Computed values

DFT (r2SCAN) predicts that In₃MgO [Pm3̄m] (remark: without LO-TO splitting) has a highest-frequency Γ mode without LO–TO splitting of 136 1/cm.
DFT-PBEsol predicts that AlSn₃Ca₂ [Cm] has an enthalpy of formation of -0.45 eV per atom.
DFT (r2SCAN) predicts that AuNaCs₂O [P4/mmm] (remark: doubtful) has an effective mass of electrons of 0.30 m_e.
optB88-vdW gives Lu₂YF₃Br₆ [C2/m] (-0.5% uniaxial strain along [001]) an average volume per atom of 27.5 Å³/atom.
hybrid DFT (HSE06) predicts that MgCd2ZnSSe3 [Pm] has a theoretical density of 4.674 g/cc, an average nearest-neighbor distance ⟨dNN⟩ of 2.520 Å, a unit-cell parameter a of 7.252 Å, a b-axis lattice constant of 4.168 Å, a lattice parameter c of 7.267 Å and a ∠(a, c) of the conventional cell of 109.3 °.
DFT-PBEsol predicts that Ga₂AgZr [P4/mmm] (remark: without LO-TO splitting) has a highest-frequency Γ mode without LO–TO splitting of 224 1/cm.
DFT-PBEsol predicts that hexagonal diamond Sn (-0.5% biaxial strain in the (0001) plane) has an average volume per atom of 34.4 Å³/atom. Experiment gives unstrained Sn (I41/amd) a volume of 27.05 Å³/atom (diffraction).
DFT-PBEsol predicts that Mg4SeTe3 [I-42m] (+1.6% biaxial strain in the (001) plane, other dimensions held) has a static k value of 8.1.
HISS gives Ru₂CaSiGe [I4mm] (on the lattice of CaCo2SiGe) a DOS within ~0.2 eV of EF of 0.320 states/eV per atom.
MACE-MPA-0 (machine-learned potential) predicts that LuY₂LaO₆ [P3m1] has a lowest optical phonon frequency at Γ (imaginary shown as negative) of 61.62 1/cm.
DFT (r2SCAN) predicts that Co4Ni [Immm] has an enthalpy of formation of -0.01 eV per atom.
rev-vdW-DF2 gives r-BN [R3m] (-1% uniaxial strain along [11-20]) an average volume per atom of 8.8 Å³/atom. As measured, unstrained BN (F-43m) has a volume of 5.91 Å³/atom (diffraction).